- α-quartz germanium oxide (P3₂21): GGA-PBEsol εs 6 [observed: GeO2 (P42/mnm): static permittivity = 14.5 (single crystal, in the basal plane, infrared reflectance)]
- InGaAl2N4 (I-4), +2.4% uniaxial strain along [100], other dimensions held: r2SCAN+D3(BJ)-ATM εs 10
- BaMgS2 (R-3m), on the lattice of SrMgS2: GGA-PBE εs 14
- W₃S₅Se (Cm), +3% biaxial strain in the (001) plane: PBE+D3(BJ) (remark: doubtful) εs 13
- B3 aluminium phosphide, -0.5% biaxial strain in the (110) plane: GGA-PBEsol εs 10 [observed: unstrained AlP (F-43m): static permittivity = 9.8 (300 K)]
- 4H-silicon carbide: GGA-PBE εs 11 [observed: static permittivity = 10.2 (4H)]
- zinc blende boron arsenide, +2.25% shear strain between [001] and [110]: GGA-PBEsol εs 10
- sinoite (disilicon dinitride oxide), -2.4% uniaxial strain along [010]: GGA-PBE εs 6 [observed: Si2N2O (Cmc21): static permittivity = 6.1 (ceramic, sintered with lithium oxide additive)]
- AlBN₂ (P3m1), -4.5% biaxial strain in the (0001) plane, other dimensions held: GGA-PBE εs 9
- V₂LiNaO₄ (P-3m1): GGA-PBE (remark: doubtful) εs 14
- MgH₄ZnO₄ (P2/m), +2.4% biaxial strain in the (100) plane, other dimensions held: PBE+D3(BJ) εs 8
- SnSSe (P6₃mc), +1.6% biaxial strain in the (0001) plane, other dimensions held: PBE+D3(BJ) (remark: doubtful) εs 19
- wurtzite aluminum nitride, +1.2% uniaxial strain along [0001]: GGA-PBEsol εs 9 [observed: unstrained AlN (wurtzite, P63mc): static permittivity = 8.5 (300 K)]
- TiSnSi₂O₈ (I-4m2): GGA-PBEsol εs 16
- zinc aluminate spinel (Fd-3m): GGA-PBE εs 9 [observed: static permittivity = 8.5 (microwave dielectric measurement)]
- ScCu2InO4 (C2/m): GGA-PBEsol (remark: doubtful) εs 11
- NbNa₃Se₄ (I-43m): GGA-PBE (remark: doubtful) εs 15
- Ba2YTaO6 (Fm-3m), +1% uniaxial strain along [110]: GGA-PBE εs 65 [observed: unstrained Ba2YTaO6 (Fm-3m): static permittivity = 37.3 (ceramic, microwave frequency)]
- zincite (zinc(II) oxide), at 10 GPa: GGA-PBE (remark: doubtful) εs 9 [observed: ZnO (P63mc) at ambient pressure: static permittivity = 8.8 (longitudinal-mode transducer)]
- CsNaSe (P4/nmm): GGA-PBEsol εs 9
- MoWS₄ (P-6m2): PBEsol+D3(BJ) εs 13
- zirconium oxide (P4₂/nmc): r²SCAN εs 55 [observed: static permittivity = 26 (tetragonal, ceramic, 298 K, at 100 kHz)]
- Al₂GaN₃ (Cmc2₁), -2.4% biaxial strain in the (001) plane: GGA-PBEsol εs 9
- Zn4SeTe3 (P3m1): GGA-PBE (remark: doubtful) εs 12
- SnPdTi (F-43m), on the lattice of HfPdSn: GGA-PBEsol (remark: doubtful) εs 32
- wurtzite cadmium(II) sulfide: GGA-PBE (remark: doubtful) εs 10 [observed: static permittivity = 9.1]
- ZnMg₂O₃ (P-3m1), -0.8% uniaxial strain along [0001]: r2SCAN+D4 εs 13
- CaSr₂F₆ (Immm), at 15 GPa: GGA-PBEsol εs 6
- Al₂AsP (R3m), +1% biaxial strain in the (11-20) plane: GGA-PBEsol εs 11
- Zn₂SSe (P3m1): GGA-PBEsol εs 9
- AlGa₄YN₆ (Cm): r²SCAN εs 11
- wurtzite indium(III) phosphide: r2SCAN+D4 (remark: doubtful) εs 12 [observed: InP (cubic, F-43m): static permittivity = 12.4]